rev-vdW-DF2 gives AuAlS2 [P42/m] (remark: without LO-TO splitting) an ω_max(Γ) of 487 1/cm.
rVV10 predicts that 4Hb-TaS2 (-1.5% biaxial strain in the (11-20) plane) (remark: without LO-TO splitting) has an ω_max(Γ) of 382 1/cm. In experiments on unstrained TaS2 (2H, P63/mmc), the highest zone-centre phonon is 400 cm⁻¹ (Raman spectroscopy).
rVV10 predicts that Hf2S4Br3Cl [P1, No. 1] (remark: without LO-TO splitting) has an ω_max(Γ) of 512 1/cm.
DFT-r2SCAN predicts that Cd4S2SeTe [P-4m2, No. 115] (remark: without LO-TO splitting) has an ω_max(Γ) of 268 1/cm.
DFT-PBEsol predicts that Zr2GeSiO8 [I-4, No. 82] (remark: without LO-TO splitting) has an ω_max(Γ) of 836 1/cm.
DFT-PBEsol predicts that RbSrCO3F [P-6m2, No. 187] (remark: without LO-TO splitting) has an ω_max(Γ) of 1433 1/cm.
DFT-PBEsol predicts that SrRhO3 [Imma, No. 74] (remark: without LO-TO splitting) has an ω_max(Γ) of 612 1/cm.
MACE-MPA-0 (machine-learned potential) gives Cr3Co4Zn [R-3m, No. 166] (remark: without LO-TO splitting) an ω_max(Γ) of 230 1/cm.
DFT-PBEsol gives Mg2ZnO3 [Immm, No. 71] (remark: without LO-TO splitting) an ω_max(Γ) of 485 1/cm.
HSE12 predicts that Al3Ga2PAs4 [Imm2, No. 44] (at 2 GPa) (remark: without LO-TO splitting) has an ω_max(Γ) of 444 1/cm.
DFT-r2SCAN gives LaCuSnS3 [P2_1/m, No. 11] (-2% biaxial strain in the (001) plane) (remark: doubtful: it relaxed to a cell whose proportions differ from the given one's by over 8%; without LO-TO splitting) an ω_max(Γ) of 298 1/cm.
rVV10 gives Ge2In2Te5 [P-3m1, No. 164] (remark: without LO-TO splitting) an ω_max(Γ) of 173 1/cm.
DFT-PBEsol gives Cu3Au-type Mn3Ge (+2% biaxial strain in the (001) plane, other dimensions held) (remark: without LO-TO splitting) an ω_max(Γ) of 285 1/cm.
DFT-PBEsol gives Ti5WGa2 [I4/mmm, No. 139] (remark: without LO-TO splitting) an ω_max(Γ) of 267 1/cm.
rVV10 predicts that BiTlSe3 [R3m, No. 160] (on the lattice of BiInSe3) (remark: without LO-TO splitting) has an ω_max(Γ) of 165 1/cm.
PET-OMAD-S+D3(BJ) (machine-learned potential) predicts that Ag2GaAlSe4 [I-42m, No. 121] (remark: without LO-TO splitting) has an ω_max(Γ) of 369 1/cm.
DFT-HSE06 predicts that TiRhNiCu [Pmmm] (remark: without LO-TO splitting) has an ω_max(Γ) of 265 1/cm.
PET-OMAD-S (machine-learned potential) predicts that ordered CdS0.5Te0.5 [R3m, No. 160] (remark: without LO-TO splitting) has an ω_max(Γ) of 283 1/cm.
DFT-HSE06 gives CaBiS3 [C2/m, No. 12] (on the lattice of CaBiSe3) (remark: doubtful: it relaxed to a cell whose proportions differ from the given one's by over 8%; without LO-TO splitting) an ω_max(Γ) of 452 1/cm.
PET-OMat-S (machine-learned potential) gives HfIn2Tl [I-4m2, No. 119] (remark: without LO-TO splitting) an ω_max(Γ) of 133 1/cm.
SevenNet-l3i5 (machine-learned potential) gives CsScSe2 [R-3m, No. 166] (remark: without LO-TO splitting) an ω_max(Γ) of 240 1/cm.
DFT-r2SCAN gives Cd2Sn2P3Sb [C2, No. 5] (+4.5% biaxial strain in the (010) plane) (remark: without LO-TO splitting) an ω_max(Γ) of 304 1/cm.
DFT-PBEsol gives MgLaPd2 [P4/mmm, No. 123] (remark: without LO-TO splitting) an ω_max(Γ) of 260 1/cm.
DFT-r2SCAN predicts that K2MgSnS4 [I-42m] (remark: without LO-TO splitting) has an ω_max(Γ) of 374 1/cm.